tetragonal Ti2Cd (space group I4/mmm) was studied in PBEsol with the coupling to phonons, where its Sommerfeld constant γ equals 7.88 mJ/(mol K²). triclinic TiNbSbO6 (space group P-1) was studied in r2SCAN with independent particles and HSE06's gap, where absorption reaches 1 per μm, where its photon energy at α = 1 × 10⁴ cm⁻¹ equals 3.47 eV. Within PBEsol, tetragonal NaHg (space group I4/mmm) is found to have an average volume per atom of 24.8 Å³/atom. Measurements on NaHg (Cmcm) find a volume of 25.26 Å³/atom (diffraction). InSiTe3 (space group P-31m) was studied in r2SCAN with independent particles and HSE06's gap, where its maximum theoretical power conversion efficiency (PCE) of a solar absorber layer 50 nm thick equals 10.2 %. Within r2SCAN, cubic ThB6 (space group Pm-3m) is found to have a calculated density of 7.11 g cm⁻³, a formation energy with respect to competing phases of -31 meV per atom, an atomisation energy per atom of 6.68 eV atom⁻¹ and an electronic density of states at the Fermi level N(EF) of 0.20 per eV per atom. Measurements on ThB6 (Pm-3m) find a density of 7.1 g/cm³ (CaB6 type, X-ray density) and a cohesive energy of 6.26 eV per atom (cubic, atomization energy from thermochemical data at 298 K). rhombohedral GaAlO3 (space group R3m) (temperature: 300, carriers: electrons, doping: 19) was studied in r2SCAN, where its deformation potential constant E1 for electrons equals 8.1 eV, its ε_inf specified in the AMSET settings equals 3.5, its AMSET input static dielectric constant ε0 equals 12.9, its polar phonon effective energy ħω_eff equals 75 meV and its P-wave modulus (AMSET input) equals 376 GPa. Within PET-OMat, harmonic (on a structure that the potential relaxed and DFT didn't), orthorhombic MgIrH3 (space group Cmcm) (element: H) is found to have a frequency of the softest zone-centre optic mode with a machine-learning interatomic potential (negative when imaginary) of 81 1/cm, a highest Γ-point phonon frequency without LO-TO splitting (machine-learning potential) of 1932 1/cm, a phonon ω_min over cell-doubling q (ML potential, < 0 if imaginary) of 10 1/cm, a largest imaginary phonon frequency from a machine-learning potential (given as negative, 0 if none) of 0 1/cm, a MLIP maximum phonon frequency of 1938 1/cm and a mean phonon frequency ⟨ω⟩ (MLIP) of 730 1/cm. Within r2SCAN, hexagonal La2SnPo (space group P63/mmc) (treated as non-magnetic) is found to have a calculated density of 6.72 g cm⁻³, an atomisation energy per atom of 4.58 eV atom⁻¹ and an electronic density of states at the Fermi level N(EF) of 0.076 per eV per atom. Within HSE06, tetragonal ordered ZnTe0.25S0.75 (space group I-42m) is found to have a calculated bandgap of 2.70 eV. Within r2SCAN+rVV10, Mg3MnSe4 (space group P-43m) is found to have a calculated density of 3.57 g cm⁻³, a formation energy with respect to competing phases of 33 meV per atom and an atomisation energy per atom of 3.77 eV atom⁻¹. Within AMSET without the carriers' screening of phonons (r2SCAN's bands fitted to HSE06's, with spin-orbit coupling), trigonal LiCoS2 (space group P-3m1) (temperature: 300, bands: hse06, carriers: holes, doping: 19) is found to have a hole mobility at 300 K (AMSET) of 116 cm2/V·s, a hole mobility μh at 300 K along the second-highest-mobility axis (AMSET) of 85 cm2/V·s, a fraction of hole scattering due to polar phonons in the pure crystal at 300 K of 74 %, an intrinsic hole–polar-phonon scattering rate at 300 K of 15.4 per ps, an AMSET-calculated mobility at 300 K for a hole concentration of 10¹⁹ cm⁻³ of 53 cm2/V·s and a hole conductivity σp from AMSET (10¹⁹ holes/cm³, 300 K) of 84 S/cm. orthorhombic ordered Cs0.5Li0.5O (space group Cmcm) was studied in an independent-particle absorption spectrum (r2SCAN, shifted to HSE06's gap), where its ε∞ (IPA) equals 2.44, its IPA birefringence Δn(0) in the static limit equals 0.140, its zero-frequency IPA refractive index n(0) equals 1.56, its Abbe coefficient equals 37.8, its spread in the absorption edge across light polarizations equals 0.43 eV and its calculated blueshift of the optical absorption onset from the electronic band gap equals 0.22 eV.